DFT results

formula; space group; case; theory; remark; result; observed
ZnPbTe2; R3m; -; RPBE; doubtful: it includes the strain energy of another functional's geometry; formation energy -0.36 eV per atom; -
Pb3AgAu; C2; [001] axis strained uniaxially by -3%; PET-MAD-S 1.6 (machine-learned potential); -; "strain-induced change in total energy 1.286 meV/atom; longitudinal stress in uniaxial tension (+) or compression (−) -0.556 GPa"; -
ZrAl3-type TlPd3; -; -; GGA-PBEsol; doubtful; N(E) within ~0.2 eV of EF 0.356 states/eV per atom; -
SrLi4Se2Br2; P4/mmm; +1.5% axial strain along [110] at fixed cross-section; PET-OMAD-S (machine-learned potential); -; "strain-induced change in total energy 0.771 meV/atom; longitudinal stress in uniaxial tension (+) or compression (−) 0.653 GPa"; -
AuInK6S4; R-3; -; PET-OMat-S (machine-learned potential); -; volume per atom 35.1 A^3/atom; -
LiGaTe2; R3m; -; rev-vdW-DF2; without LO-TO splitting; ω_max(Γ) 391 cm^-1; LiGaTe2 (I-42d): highest zone-centre phonon 340 cm⁻¹ (Raman and infrared spectra)
Zr2Hf3N5; I4/mmm; sheared by +6.75% between the [100] and [001] axes; GGA-PBEsol; -; "mean nearest-neighbor separation 2.241 Å; min. Hf–1NN distance 2.229 Å; maximum first-shell bond length around hafnium 2.258 Å"; -
Co2MgCd3O6; P31m; -; PET-OMat-S (machine-learned potential); not the ground state; bulk modulus 103 GPa; -
Ta2O5; Pmm2; -; HSE; -; calculated band gap 3.47 eV; Ta2O5 (phase not stated): band gap 4.2 eV (300 K)
Pb4Co6Li; R-3m; -; GGA-PBE; -; formation energy 0.34 eV per atom; -
Sn3Zn; P6_3/mmc; -; r²SCAN; -; "mass per unit volume 7.148 g/cm^3; mean nearest-neighbor separation 3.180 Å; lattice constant a 6.370 Å; length of lattice vector c 5.574 Å; avg. NN distance at the Sn site (12 neighbors) 3.262 Å"; -
YKS2; R-3m; biaxial ε∥ = +3%, (0001) plane; PET-OMat-S (machine-learned potential); -; "strain-induced change in total energy 14.14 meV/atom; mean biaxial stress (tension positive) 2.774 GPa"; -